Formula & Space group & Case & Functional & Remark & Result & experimental value \\
\hline
Ga$_{7}$Al$_{3}$ intermetallic & P$\bar{1}$, No. 2 & substitutional germanium on the gallium site (site 4 of 4), 1-in-28 replacement & DFT (PBEsol) & doubtful: the cells may differ in a second way, such as a distortion that only some of them made, so their differences needn't come from the stated change & a 2.907 Å; lattice parameter b 5.783 Å; c-axis length 10.48 Å; average bond length at the dopant site (12 nearest neighbors) 2.916 Å; change in cell volume per atom 0.824 % & - \\
Co$_{2}$NiCu intermetallic & P3m1, No. 156 & (11$\bar{2}$0) face, film thickness 3.7 Å & HSE06 hybrid DFT & - & magnetic moment 1.2 Bohr magnetons per atom & - \\
Heusler ZrNi$_{2}$Ga & Fm$\bar{3}$m, No. 225 & - & HSE06 hybrid DFT & - & theoretical band gap E$_{g}$ 0.0 eV & band gap 0 eV (a metal, no gap) \\
Na2CuCl3 & I4/mmm & - & DFT (PBEsol) & - & density ρ 3.056 g/cm^3; ⟨d$_{NN}$⟩ 2.502 Å; mean nearest-neighbour (NN) distance of copper for a coordination number of 6 2.628 Å & - \\
1T-VS$_{2}$ & - & substitutional tin on the vanadium site, 1-in-9 replacement & rVV10 & - & a 3.346 Å; c-axis length 5.706 Å; average bond length at the dopant site (6 nearest neighbors) 2.558 Å; change in cell volume per atom 4.267 % & - \\
Mg$_{4}$RhGa intermetallic & I4/mcm, No. 140 & neutral vacancy on the rhodium sublattice, calculated in a cell of 24 atoms & r2SCAN meta-GGA & - & avg. 1NN radial relaxation around the defect (+ outward, − inward) 0.037 Å; largest displacement of a host atom 0.048 Å & - \\
RhNiAl$_{2}$ intermetallic & P4/mmm, No. 123 & neutral rhodium antisite on the aluminum site (site 1 of 2), calculated in a cell of 24 atoms & r2SCAN meta-GGA & doubtful: the average over energy may be far from the value at the Fermi level itself, and can even change the other way & electronic DOS in a window of about ±0.4 eV centered on the Fermi energy 0.489 states/eV per atom & - \\
zirconium palladium antimonide Zr$_{3}$Pd$_{4}$Sb$_{4}$ & P1, No. 1 & neutral zirconium self-interstitial, 33-atom supercell, referenced to the pure elements & r2SCAN+SOC & doubtful: it includes the strain energy of another functional's geometry & ΔE$_{f}$ -1.3 eV & - \\
MoPAs & Cmc2$_{1}$, No. 36 & (010) face, film thickness 17.2 Å & MACE-MPA-0 (machine-learned potential) & - & E$_{surf}$ 0.8 J m-2 & - \\
Bi4Si3O12 & I-43d & Hg substituting for Bi, 1 in 8 & HSE06 hybrid DFT & - & theoretical largest eigenvalue gap in the neighborhood of the Fermi level 3.673 eV; theoretical HOMO-LUMO energy gap ΔE$_{HL}$ 0.000 eV; net spin magnetisation per cell 1 μB; maximum local spin moment 0.082 μB & undoped Bi4Si3O12 (I-43d): optical gap 4.35 eV (single crystal, transmission cut-off wavelength) \\
W$_{3}$VS$_{7}$Se & Pm, No. 6 & - & r2SCAN meta-GGA & - & electronic DOS in a window of about ±0.4 eV centered on the Fermi energy 0.272 states/eV per atom & - \\
titanium nickel silicide TiNi$_{2}$Si$_{6}$ & P$\bar{3}$m1, No. 164 & - & PET-OMat-S (machine-learned potential) & - & c$_{44}$ 75.19 GPa; ν$_{H}$ 0.298; speed of sound (longitudinal, polycrystalline) 6.971 km s⁻¹; shear sound speed (polycrystalline) 3.740 km s⁻¹; Debye temperature derived from elastic moduli 511.4 K & - \\
CsNaPtAs2 & Cmcm & (100) surface, 6.8 Å film & HSE06 hybrid DFT & - & E$_{vac}$ − E$_{VBM}$ 2.0 eV & - \\
hafnium zirconium cobalt arsenide HfZrCoAs & - & thin film exposing the (100) face, ≈10-Å-thick layer with the outermost As substituted by Sb, indices in the ordered crystal's lattice basis & HSEsol & - & electronic DOS in a window of about ±0.2 eV centered on the Fermi energy 0.542 states/eV per atom & - \\
Ti$_{4}$SiC$_{2}$As & P$\bar{6}$m2, No. 187 & - & DFT (PBEsol) & - & bulk elastic modulus 177 GPa & - \\
tantalum niobium carbide Ta$_{5}$Nb$_{3}$C$_{4}$ & Cm, No. 8 & substitutional tungsten on the niobium site (site 1 of 3), W doping level: 11.1% & HSE06 hybrid DFT & - & electronic DOS in a window of about ±0.4 eV centered on the Fermi energy 0.229 states/eV per atom & - \\
Y$_{4}$N$_{2}$Te$_{3}$ & C2/m, No. 12 & (010) face, film thickness 6.1 Å & HSE06 hybrid DFT & - & theoretical band gap E$_{g}$ 1.3 eV & - \\
Zr3RhN & Cmcm & (110) surface, 9.4 Å film & DFT (PBEsol) & - & vacuum work function 3.3 eV & - \\
YPd2Sn2 & P4/nmm & (100) surface, 6.6 Å film & DFT (PBEsol) & - & E$_{surf}$ 1.1 J m-2 & - \\
iridium boride IrB$_{2}$ & Pmmn, No. 59 & (100) face, film thickness 4.7 Å & TM & - & theoretical band gap E$_{g}$ 0.0 eV & - \\
manganese silicide Mn$_{3}$Si & Fm$\bar{3}$m, No. 225 & - & v2-sregTM & doubtful: the cells may be in different spin or electronic states, so their differences needn't come from the stated change & electronic DOS in a window of about ±0.4 eV centered on the Fermi energy 0.717 states/eV per atom; spin polarisation near the Fermi level -27.34 %; maximum local spin moment 1.467 μB & ordered moment 2 μB (Heusler type, for Mn, Mn I site, approximate) \\
CoAg$_{3}$Cu$_{2}$ intermetallic & C2/m, No. 12 & (100) face, film thickness 16.4 Å & HSE06 hybrid DFT & - & magnetic moment 0.3 Bohr magnetons per atom & - \\
Mg5Ag4Zn & P4/mmm & - & r2SCAN+rVV10 & - & heat of formation -0.2 eV per atom & - \\
SrNiIn & Pnma & - & DFT (PBEsol) & - & heat of formation -0.2 eV per atom & - \\